{"formula": "CuScBaS3", "sg": "Cmcm", "xc": "r2SCAN", "volume per atom [Å3/atom]": 21.4}
{"formula": "PdCaAs", "sg": "P-6m2", "xc": "AM05", "volume per atom [Å3/atom]": 20.6}
{"formula": "InTe", "sg": "Fm-3m", "case": "at 1.5 gigapascals", "xc": "LDA", "volume per atom [Å3/atom]": 27.7, "measured": "InTe (Fm-3m) at ambient pressure: volume 29.22 Å³/atom (diffraction)"}
{"formula": "Al2Mg3O6", "sg": "R3m", "xc": "r2SCAN", "volume per atom [Å3/atom]": 10.4}
{"formula": "Be2BO3H", "sg": "R-3c", "xc": "PET-OMat-S+D3(BJ) (machine-learned potential)", "volume per atom [Å3/atom]": 9.5}
{"formula": "PtIrRuMo3", "sg": "Amm2", "case": "at 8 gigapascals", "xc": "PET-OMAD-S (machine-learned potential)", "volume per atom [Å3/atom]": 14.2}
{"formula": "CdCu2SiSe4", "sg": "I-42m", "xc": "SevenNet-0 (machine-learned potential)", "volume per atom [Å3/atom]": 23.1}
{"formula": "GaAl6ScN8", "sg": "P3m1", "xc": "HSE06", "volume per atom [Å3/atom]": 11.0}
{"formula": "NiCu3Ta12", "sg": "I4/mmm", "xc": "MACE-MPA-0 (machine-learned potential)", "volume per atom [Å3/atom]": 16.6}
{"formula": "triclinic CuWO4", "sg": "P-1", "xc": "PBEsol", "volume per atom [Å3/atom]": 11.0, "measured": "volume 11.10 Å³/atom (diffraction)"}
{"formula": "HfSe", "sg": "P6_3/mmc", "xc": "LDA", "volume per atom [Å3/atom]": 18.2}
{"formula": "C4H10F4GeS2", "sg": "P21/c", "case": "at 4.5 GPa", "xc": "SevenNet-0+D3(BJ) (machine-learned potential)", "volume per atom [Å3/atom]": 8.2, "measured": "C4H10F4GeS2 (P21/c) at ambient pressure: volume 10.28 Å³/atom (120 K, diffraction)"}
{"formula": "GaAl3SbPAs2", "sg": "Imm2", "case": "Imm2 order with 50% unlike pairs", "xc": "r²SCAN+D3(BJ)", "volume per atom [Å3/atom]": 23.4}
{"formula": "In4NP3", "sg": "Pmm2", "xc": "BEEF-vdW", "volume per atom [Å3/atom]": 23.8}
{"formula": "Co4Ir2MoTi", "sg": "Amm2", "xc": "r2SCAN", "volume per atom [Å3/atom]": 12.4}
{"formula": "Te3As4", "sg": "R-3m", "xc": "r²SCAN+D3(BJ)", "volume per atom [Å3/atom]": 25.8}
{"formula": "CuBa2O3", "sg": "Immm", "case": "+3.6% (001) biaxial strain", "xc": "SCAN", "volume per atom [Å3/atom]": 17.7}
{"formula": "C8H5IN2O6", "sg": "P-1", "xc": "r²SCAN+D3(BJ)", "volume per atom [Å3/atom]": 11.7}
{"formula": "In7Te", "sg": "Fm-3m", "case": "-1.5% strain applied along the [110] axis", "xc": "r2SCAN", "remark": "doubtful: the k-mesh, or the interpolation on it, may be too coarse", "volume per atom [Å3/atom]": 27.7}
{"formula": "PdRh2Co4Cr", "sg": "P-4m2", "xc": "PET-OMat-S (machine-learned potential)", "volume per atom [Å3/atom]": 12.4}
{"formula": "TaSr2NO3", "sg": "Immm", "case": "-1.5% (001) biaxial strain", "xc": "PBEsol", "volume per atom [Å3/atom]": 14.2}
{"formula": "Bi4SiSe8", "sg": "F-43m", "xc": "PBEsol", "volume per atom [Å3/atom]": 29.9}
{"formula": "La2Au6Al", "sg": "P-3m1", "xc": "HSE06", "volume per atom [Å3/atom]": 21.8}
{"formula": "MgCaLi2I6", "sg": "R3", "xc": "SevenNet-l3i5 (machine-learned potential)", "volume per atom [Å3/atom]": 34.2}
{"formula": "Na2MgC2O6", "sg": "R-3", "xc": "PBEsol", "volume per atom [Å3/atom]": 10.4, "measured": "volume 10.54 Å³/atom (diffraction)"}
{"formula": "RuCs2Cl5Br", "sg": "I4mm", "xc": "PET-OMat-S (machine-learned potential)", "volume per atom [Å3/atom]": 33.3}
{"formula": "Ni2ZrSc3", "sg": "P4/mmm", "xc": "r2SCAN", "volume per atom [Å3/atom]": 18.3}
{"formula": "Au4Ti", "sg": "C2/m", "xc": "PET-MAD-S 1.6 (machine-learned potential)", "volume per atom [Å3/atom]": 17.4}
{"formula": "FeCaSrN2", "sg": "C2/m", "case": "-0.75% strain applied along the [100] axis", "xc": "HSE06", "volume per atom [Å3/atom]": 18.0}
{"formula": "NiIrMo2Si2", "sg": "F-43m", "case": "at 2 gigapascals", "xc": "r2SCAN", "volume per atom [Å3/atom]": 15.3}
{"formula": "SnGa5Ba5", "sg": "P-6m2", "case": "-2.4% (0001) biaxial strain", "xc": "r2SCAN", "volume per atom [Å3/atom]": 30.4}
{"formula": "PbTi2SiO6", "sg": "Fm-3m", "case": "at 8 GPa", "xc": "LAK", "volume per atom [Å3/atom]": 11.7}